{"formula": "NaCl-type sodium hydride", "xc": "rSCAN", "theoretical E_gap [eV]": 4.3}
{"formula": "Ga3PAs2", "sg": "P3m1", "xc": "PBEsol", "theoretical E_gap [eV]": 0.8}
{"formula": "C2GeSi3(100) surface", "sg": "I-4m2", "case": "9.7-Å-thick slab", "xc": "r2SCAN", "theoretical E_gap [eV]": 0.0}
{"formula": "LaNi2Si", "sg": "R-3m", "case": "(11-20) surface, 8.0 Å film", "xc": "r2SCAN", "theoretical E_gap [eV]": 0.0}
{"formula": "PdSSe(010) surface", "sg": "P2_1/c", "case": "11.4-Å-thick slab", "xc": "SCAN", "theoretical E_gap [eV]": 0.0, "observed": "bulk PdSSe (alloy, Pbca): band gap = 0.65 eV"}
{"formula": "Cd6S5Te", "sg": "P1", "xc": "PBEsol", "theoretical E_gap [eV]": 0.4}
{"formula": "carbon", "sg": "Fd-3m", "xc": "r2SCAN", "theoretical E_gap [eV]": 4.3, "observed": "band gap = 5.47 eV (diamond, undoped)"}
{"formula": "In3Ga5Te2Se2S4", "sg": "P3m1", "xc": "PBE+D3(BJ)", "theoretical E_gap [eV]": 0.0}
{"formula": "epsilon-gallium(II) selenide", "case": "ultrathin sheet, 4L", "xc": "HSE06@PBE", "theoretical E_gap [eV]": 1.8, "observed": "GaSe (P-6m2): optical gap = 2.4 eV (film, 2 layers, photoluminescence)"}
{"formula": "orthorhombic LISe(010) surface", "case": "12.6-Å-thick slab", "xc": "rev-vdW-DF2", "theoretical E_gap [eV]": 1.8, "observed": "bulk LiInSe2 (Pna21): band gap = 2.86 eV"}
{"formula": "alpha-GeSe", "sg": "Pnma", "case": "sheet, 4 layers", "xc": "HSE06@PBE", "theoretical E_gap [eV]": 1.3, "observed": "GeSe (Pnma): band gap = 1.26 eV (nanostructure, 4 layers, diffuse reflectance)"}
{"formula": "alpha-gallia(0001) surface", "case": "6.7-Å-thick slab", "xc": "HSE06@PBE", "theoretical E_gap [eV]": 4.8, "observed": "bulk Ga2O3 (α, corundum, R-3c): band gap = 5.1 eV"}
{"formula": "MoNbS4", "sg": "Cm", "case": "ultrathin sheet, 1 ML", "xc": "r2SCAN", "theoretical E_gap [eV]": 0.0}
{"formula": "hcp Ru", "sg": "P63/mmc", "case": "(10-10) surface, 11.7 Å film", "xc": "PW91", "theoretical E_gap [eV]": 0.0, "observed": "bulk Ru (hexagonal, P63/mmc): band gap = 0 eV (a metal, no gap)"}
{"formula": "lanthanum oxyselenide(11-20) surface", "sg": "P-3m1", "case": "6.1-Å-thick slab", "xc": "PBEsol", "theoretical E_gap [eV]": 2.0}
{"formula": "hafnium dioxide(010) surface", "sg": "P2_12_12", "case": "5.1-Å-thick slab", "xc": "HSE06@PBE", "theoretical E_gap [eV]": 3.5, "observed": "bulk HfO2 (phase not stated): band gap = 5.8 eV"}
{"formula": "CdSnO3", "case": "(0001) film, about 15 Å thick (on the ordered crystal's own axes)", "xc": "HSE06@PBE", "theoretical E_gap [eV]": 3.1}
{"formula": "sinoite (disilicon dinitride oxide)", "case": "(010) facet, 11.1-Å-thick slab", "xc": "HSE06@PBE", "theoretical E_gap [eV]": 4.5}
{"formula": "CoSBr", "sg": "Pmmn", "case": "sheet, 1 layer", "xc": "PBE", "theoretical E_gap [eV]": 0.0}
{"formula": "BBaFO3Zn", "sg": "P-6", "xc": "r2SCAN0", "theoretical E_gap [eV]": 6.3, "observed": "optical gap = 5.56 eV (UV cut-off)"}
{"formula": "AlBN2", "case": "ultrathin sheet", "xc": "MS2", "theoretical E_gap [eV]": 3.7}
{"formula": "SnF4", "sg": "I4/mmm", "case": "sheet, 1 layer", "xc": "r2SCAN+D3(BJ)", "theoretical E_gap [eV]": 4.9}
{"formula": "hexagonal gallium(III) nitride", "xc": "PBE+D3", "theoretical E_gap [eV]": 1.8, "observed": "band gap = 3.4 eV (bulk)"}
{"formula": "wurtzite MgTe", "sg": "P63mc", "case": "(10-10) surface, 4.0 Å film", "xc": "r2SCAN", "theoretical E_gap [eV]": 3.5, "observed": "bulk MgTe (β, wurtzite, P63mc): band gap = 3.49 eV (direct)"}
{"formula": "CdHgTe2", "sg": "P3m1", "xc": "B3LYP+D4", "theoretical E_gap [eV]": 0.9}
{"formula": "Ga3InS2SeTe", "sg": "P3m1", "xc": "PBE0", "theoretical E_gap [eV]": 1.9}
{"formula": "HZn2AsO5", "sg": "P-1", "xc": "HSE06@PBE", "theoretical E_gap [eV]": 4.5}
{"formula": "fcc titanium(111) surface", "case": "19.0-Å-thick slab", "xc": "revPBE", "theoretical E_gap [eV]": 0.0, "observed": "bulk Ti (P63/mmc): band gap = 0 eV (a metal, no gap)"}
{"formula": "CoIrNiSi6(100) surface", "sg": "I4mm", "case": "5.8-Å-thick slab", "xc": "PBE", "theoretical E_gap [eV]": 0.0}
{"formula": "zinc blende indium(III) nitride(110) surface", "case": "14.3-Å-thick slab", "xc": "RPBE", "theoretical E_gap [eV]": 0.3, "observed": "bulk InN (zincblende, F-43m): band gap = 0.61 eV (direct)"}
{"formula": "molybdenum digermanide", "case": "(001)-oriented film, about 8 Å thick, with aluminum in place of the outermost germanium", "xc": "LDA+SOC", "theoretical E_gap [eV]": 0.0}
{"formula": "BrClTi(100) surface", "sg": "P4/nmm", "case": "4.6-Å-thick slab", "xc": "PBE", "theoretical E_gap [eV]": 0.3}